Calculated properties

When Hf₃Fe₂Si₃ in Cmcm is calculated with r2SCAN+rVV10, the formation energy is -0.72 eV per atom.

When YIr2Si2 in I4/mmm is calculated with DFT-r2SCAN, the formation energy is -1.18 eV per atom.

When Ti₃ZnB₄ in P6̄m2 is calculated with DFT-r2SCAN, the formation energy is -0.84 eV per atom.

We ran DFT-HSE06 on Ca(N₃)₂ (calcium azide) in Fddd and found that its formation energy is -0.06 eV per atom. As measured, it has a formation enthalpy of 46.15 kJ/mol (thermochemical measurement).

We ran r2SCAN+rVV10 on CuMgInTe₃ in C222 and found that its formation energy is -0.55 eV per atom.

We ran DFT-r2SCAN on V₅Sb₄ in I4/m (spin-paired calculation) and found that its formation energy is -0.17 eV per atom.

When BaPb₂As₂ in R3̄m is calculated with r2SCAN+rVV10, the formation energy is -0.70 eV per atom.

When CaNi₂Si in P6₃/mmc is calculated with DFT-r2SCAN, the formation energy is -0.55 eV per atom.

When Zr₂Cu in I4/mmm is calculated with DFT-r2SCAN, the formation energy is -0.13 eV per atom. In experiments on it, the formation enthalpy is -32.85 kJ/mol (high-temperature calorimetry).

When NaCaMnH₆ in F4̄3m is calculated with r2SCAN+rVV10, the formation energy is -0.35 eV per atom.

When RbIn₃O₅ in Pnma is calculated with DFT-r2SCAN, the formation energy is -1.80 eV per atom.

When Sc₂Mn₃Si in P6₃/mmc is calculated with DFT-r2SCAN, the formation energy is -0.37 eV per atom.

When Cs₂CaSe₂ in Ibam is calculated with r2SCAN+rVV10, the formation energy is -1.67 eV per atom.

We ran DFT-r2SCAN on BaSr2O3 in P-3m1 and found that its formation energy is -2.88 eV per atom.

When KCdSb in P63/mmc is calculated with r2SCAN+rVV10, the formation energy is -0.49 eV per atom.

When MgGe₆₄ in P4̄3m is calculated with r2SCAN+rVV10, the formation energy is 0.04 eV per atom.

We ran HSE06+D3 on In₈As₇P in F4̄3m and found that its formation energy is -0.28 eV per atom.

When La₁₀Bi₃Te₃ in P6̄2m is calculated with r2SCAN+rVV10, the formation energy is -1.18 eV per atom.

When wurtz-stannite Cu₂MgSiSe₄ is calculated with HSEsol, the formation energy is -0.70 eV per atom.

When Sm2CoGa8 in P4/mmm is calculated with DFT-r2SCAN, the formation energy is -0.48 eV per atom.

When NeV54 in P4/mmm (no spin) is calculated with DFT-r2SCAN, the formation energy is 0.11 eV per atom.

We ran r2SCAN+rVV10 on Ba5Y8Zn4O21 in I4/m and found that its formation energy is -3.22 eV per atom.

We ran r2SCAN+rVV10 on MoTe in P63/m and found that its formation energy is -0.24 eV per atom.

We ran DFT-r2SCAN on KMnAs in P4/nmm and found that its formation energy is -0.70 eV per atom.